Computed values

At the PBEsol level, Li₃PS₄ (I4̄2m, no. 121) shows a volume of 19.1 Å³/atom.
At the PBE+D3(BJ) level, NbMoW₂Se₈ (Pmm2, no. 25) shows a volume of 20.1 Å³/atom.
According to MACE-MPA-0 (machine-learned potential), wurtzite MgTe (P63mc) has a volume of 34.5 Å³/atom. Measurements on it find a volume of 33.00 Å³/atom (diffraction).
According to SevenNet-l3i5 (machine-learned potential), ordered Sn₀.₂₅Ge₀.₂₅Si₀.₅O₂ (Imm2, no. 44) has a volume of 9.5 Å³/atom.
At the PET-MAD-S 1.6 (machine-learned potential) level, In₂GaPAs₂ (I4̄m2, no. 119) shows a volume of 25.6 Å³/atom.
According to PBE+D3(BJ), ZnIn₂Te₃Se (Cm, no. 8) has a volume of 32.2 Å³/atom.
At the PET-OMAD-S+D3(BJ) (machine-learned potential) level, β-GaSe (P6₃/mmc, no. 194) shows a volume of 22.9 Å³/atom. In experiments on it, the volume is 24.24 Å³/atom (diffraction).
According to PBE, ordered In₀.₄Ga₀.₄Al₀.₂As (R3m, no. 160) has a volume of 26.0 Å³/atom.